DFT-PBEsol run on Ta₂Co₃NiSi₆ [No. 160], under 3 GPa finished: volume = 13.5 Å³ per atom
mBEEF run on PbSn₂S₃ [No. 164] finished: volume = 25.4 Å³ per atom
DFT-r2SCAN run on ordered Hf₀.₇₅Ti₀.₂₅O₂ [No. 166], under 8 GPa finished: volume = 10.0 Å³ per atom
DFT-PBEsol run on body-centered cubic trisilver phosphate, under biaxial strain of +1.5% in the (001) plane finished: volume = 13.4 Å³ per atom [experiment: unstrained Ag3PO4 (P-43n): volume = 13.68 Å³/atom (diffraction)]